Calculated properties

formula  space group  case  functional  remark  volume [Å³/atom]  measured
monoclinic Zn6HgCdTe8  Cm  -  Stillinger-Weber (force field)  -  29.7  -
tetragonal IrCaNaH6  P4/nmm  -  optB88-vdW  -  10.6  -
tetragonal PtRh2Sc3  P4/mmm  -  MS-PBEl  -  17.1  -
trigonal BaGe4O9  P321  (11-20) biaxial strain, ε = +0.8%  r²SCAN+rVV10  -  13.3  unstrained BaGe4O9 (P3): volume = 13.17 Å³/atom (diffraction)
tetragonal In2CuNaSe4  I-42m  -  MACE-MPA-0 (machine-learned potential)  -  28.2  -
LiCdI3  C2/m  +1.6% uniaxial strain along [100]  r²SCAN+D3(BJ)  -  37.2  -
tetragonal CSe2  P42/mnm  external pressure of 2 GPa  PET-MAD-S 1.6+D3(BJ) (machine-learned potential)  -  25.0  -
tetragonal AlNa2H5  P4/mmm  -  HSE06  -  12.2  -
trigonal Sn2Ni2Pd7Sb  P-3m1  external pressure of 12 GPa  PET-MAD-S 1.6 (machine-learned potential)  -  14.5  -
rhombohedral NbTaCr2C4  R-3m  ordering with R-3m symmetry, 20% of pairs unlike  PET-OMat-S (machine-learned potential)  -  10.0  -
Na5CuN2  I4/mmm  at 4 GPa  r²SCAN  -  20.7  -
orthorhombic SiS2  C2221  -  PET-OMat-S (machine-learned potential)  -  24.8  SiS2 (I-42d): volume = 21.34 Å³/atom (diffraction)
tetragonal PbCa3Se4  P4/mmm  -  PET-OMat-S (machine-learned potential)  -  27.5  -
cubic PtMgLiSb  F-43m  -  PBEsol  -  16.8  -
C7H12Cl6N6O6  C2  -  r²SCAN+D4  -  11.6  volume = 12.30 Å³/atom (295 K, diffraction)
hexagonal Al5ScZr12N6  P-62m  -  PBEsol  -  16.3  -
tetragonal Al2MgSe4  P-42m  P222 ordered phase  PET-OMat-S (machine-learned potential)  -  25.8  -
monoclinic Li3RbS2  C2/m  (100) biaxial strain, ε = +0.75%  LDA  -  19.3  -
trigonal Al3Ga3In2As8  P3m1  ordering with P3m1 symmetry, 30% of pairs unlike  PET-MAD-S 1.6+D3(BJ) (machine-learned potential)  -  23.9  -
orthorhombic ZnLaCd4  Pmma  -  PET-OMAD-S (machine-learned potential)  -  22.4  -
Na3Mn2BiO6  C2/m  -  PBEsol  -  12.2  -
trigonal Al3NiCoRu  P-3m1  ordering with P-3m1 symmetry, 0% of pairs unlike  r²SCAN  -  12.1  -
rhombohedral Cd3MgS2Se2  R3m  (0001) biaxial strain, ε = +1%  HSE06  -  21.2  -
cubic MoFe3  Pm-3n  -  MS-B86bl  doubtful  12.5  -